{"compound": "K2Se", "space_group": "I4/mmm", "system": "P substituting for Se, under +1.5% of biaxial strain in the (001) plane, 1 in 8", "method": "r2SCAN+D3(BJ)", "calculated maximum gap around the Fermi energy [eV]": 0.903, "calculated occupied-unoccupied gap [eV]": 0.735}
{"compound": "ZrHfCaSrO6", "space_group": "I-4", "method": "LDA", "remark": "doubtful: it includes the strain energy of another functional's geometry", "mixing energy relative to SrCaHf2O6 and SrCaZr2O6 in the I-42m structure [meV/atom]": 0.075}
{"compound": "Si2CGe", "space_group": "P63mc", "system": "(11-20) surface, 8.6 Å film", "method": "PBEsol", "surface energy σ [J m⁻²]": 0.38}
{"compound": "In2CS", "space_group": "R3m", "method": "PBE", "heat of formation [eV per atom]": 0.23}
{"compound": "CrHf2N3", "space_group": "P-3m1", "method": "PW91", "density of states within about 0.4 eV of the Fermi energy [states/eV per atom]": 0.321, "spin polarization near the Fermi level [%]": -12.94, "largest on-site spin moment [μ_B]": 1.930}
{"compound": "(010)-oriented Ba2Ge surface", "space_group": "Pnma", "system": "8.2 Å thick", "method": "PET-MAD-S 1.6 (machine-learned potential)", "surface energy σ [J m⁻²]": 0.51}
{"compound": "(11-20)-oriented WC-type tantalum monocarbide surface", "system": "6.0 Å thick", "method": "r2SCAN+SOC", "remark": "doubtful: it includes the strain energy of another functional's geometry", "surface energy σ [J m⁻²]": 2.73, "experimental value": "TaC (phase not stated): mean surface energy 1.29 J/m² (1373 K)"}
{"compound": "(111)-oriented cuprite copper(I) oxide surface", "system": "7.3 Å thick", "method": "HSE03", "E_vac − E_CBM [eV]": 3.91, "experimental value": "Cu2O (Pn-3m): electron affinity 3.1 eV (approximate value)"}
{"compound": "CdZnSe2", "space_group": "P3m1", "system": "(11-20) surface, 4.1 Å film", "method": "HSE06@PBE", "calculated Eg (direct) [eV]": 3.369, "experimental value": "bulk CdZnSe2 (alloy, F-43m): band gap 2.1 eV (experimental value quoted from Adachi's 2009 compilation)"}
{"compound": "AlSc2GaN4", "space_group": "Pm", "method": "PET-OMat-S (machine-learned potential)", "remark": "doubtful: the cell and its end members may not have kept one structure", "mixing energy relative to GaAl3N4 and GaSc3N4 in the Pm structure [meV/atom]": 62.08}
{"compound": "Sr2Br2ClI", "space_group": "P3m1", "method": "PET-OMAD-S (machine-learned potential)", "remark": "doubtful: the cell and its end members may not have kept one structure", "mixing energy relative to Sr2Br3I and Sr2Cl3I in the P-6m2 structure [meV/atom]": 10.28}
{"compound": "titanium orthosilicate", "space_group": "P-6m2", "method": "HSE06", "calculated maximum gap around the Fermi energy [eV]": 5.519, "calculated occupied-unoccupied gap [eV]": 5.519}
{"compound": "MoTiPdS6", "space_group": "Cm", "method": "PBE+D3(BJ)", "heat of formation [eV per atom]": -0.81}
{"compound": "AlSe", "space_group": "C2/m", "system": "sheet, 4 layers", "method": "r2SCAN+D3(BJ)", "ionization potential (IP) [eV]": 5.10}
{"compound": "luzonite-type Ga3InN4", "method": "PBE", "D_calc [g/cc]": 6.175, "mean nearest-neighbor separation [Å]": 2.008, "cell parameter a [Å]": 4.675, "Ga–neighbour distance averaged over the 4 closest atoms [Å]": 1.989, "In–neighbour distance averaged over the 4 closest atoms [Å]": 2.139}
{"compound": "NbW3", "space_group": "P4/mmm", "system": "neutral W vacancy (next to 8 W), 32-atom cell", "method": "r2SCAN", "density of states within about 0.4 eV of the Fermi energy [states/eV per atom]": 0.539}
{"compound": "Nb3As3IBr2", "space_group": "Cm", "method": "LDA", "remark": "doubtful: it includes the strain energy of another functional's geometry", "mixing energy relative to NbAsI and NbAsBr in the Cm structure [meV/atom]": 14.78}
{"compound": "(111)-oriented L12 PtCo3 surface", "system": "4.2 Å thick", "method": "PBEsol", "workfunction [eV]": 5.20}
{"compound": "(001)-oriented alpha-lead(II) fluoride surface", "system": "11.5 Å thick", "method": "HSE06@PBE", "calculated band gap Eg [eV]": 5.63, "experimental value": "bulk PbF2 (CaF2 type, Fm-3m): band gap 5.0 eV (approximate)"}
{"compound": "GaTa4Se8", "space_group": "F-43m", "system": "(001) surface, 10.3 Å film", "method": "PBEsol", "density of states within about 0.2 eV of the Fermi energy [states/eV per atom]": 0.352}
{"compound": "germanium(IV) sulfide", "space_group": "P42/nmc", "system": "2D sheet, 2 ML", "method": "r2SCAN+rVV10", "E_vac − E_CBM [eV]": 4.27}
{"compound": "1T-HfS2", "space_group": "P-3m1", "system": "N substituting for S, under +3% of biaxial strain in the (0001) plane, 16.7% N", "method": "PBE", "calculated maximum gap around the Fermi energy [eV]": 1.679, "calculated occupied-unoccupied gap [eV]": 0.000, "experimental value": "undoped HfS2 (P-3m1): band gap 1.9 eV"}
{"compound": "(11-20)-oriented Hg2SeTe surface", "space_group": "P3m1", "system": "6.9 Å thick", "method": "PBE", "calculated Eg (direct) [eV]": 0.981}
{"compound": "(010)-oriented Hg2SSe surface", "space_group": "Cm", "system": "4.3 Å thick", "method": "PBE", "remark": "doubtful: it includes the strain energy of another functional's geometry", "surface energy σ [J m⁻²]": 0.15}
{"compound": "(110)-oriented BiInIr surface", "space_group": "F-43m", "system": "11.4 Å thick", "method": "LDA", "density of states within about 0.2 eV of the Fermi energy [states/eV per atom]": 0.549}
{"compound": "Cu", "space_group": "Fm-3m", "system": "(111) surface, 12.6 Å film", "method": "MACE-MPA-0 (machine-learned potential)", "surface energy σ [J m⁻²]": 1.23, "experimental value": "Cu (Fm-3m): mean surface energy 1.78 J/m²"}
{"compound": "Zn2CdMg2O5", "space_group": "R3m", "system": "neutral interstitial Zn (Zn_i), calculated in a cell of 30 atoms", "method": "revTPSS", "calculated maximum gap around the Fermi energy [eV]": 0.405, "calculated occupied-unoccupied gap [eV]": 0.000}
{"compound": "HfZrO4", "space_group": "Cmmm", "method": "PBE", "V/N [Å^3/atom]": 12.9}
{"compound": "Al2PSb", "space_group": "P-4m2", "system": "neutral Sb antisite on the P site (Sb_P), 32-atom supercell, referenced to the pure elements", "method": "PBE", "defect formation enthalpy ΔHf [eV]": 0.75}
{"compound": "(001)-oriented B1 silver(I) chloride surface", "system": "16.3 Å thick", "method": "r2SCAN", "ionization potential (IP) [eV]": 5.51, "experimental value": "AgCl (Fm-3m): ionisation energy 6 eV (photoemission threshold)"}
{"compound": "Ga9In2YN12", "space_group": "P1", "system": "neutral vacancy on the Ga sublattice (V_Ga) (site 4 of 9), calculated in a cell of 24 atoms", "method": "LDA", "total spin magnetic moment of the cell [μ_B]": 3, "largest on-site spin moment [μ_B]": 0.747}
{"compound": "Zn5MgO6", "space_group": "P3m1", "system": "neutral vacancy on the Zn sublattice (V_Zn) (site 3 of 5), 36-atom supercell, referenced to the pure elements", "method": "r2SCAN", "remark": "doubtful: it includes the strain energy of another functional's geometry", "defect formation enthalpy ΔHf [eV]": 6.11}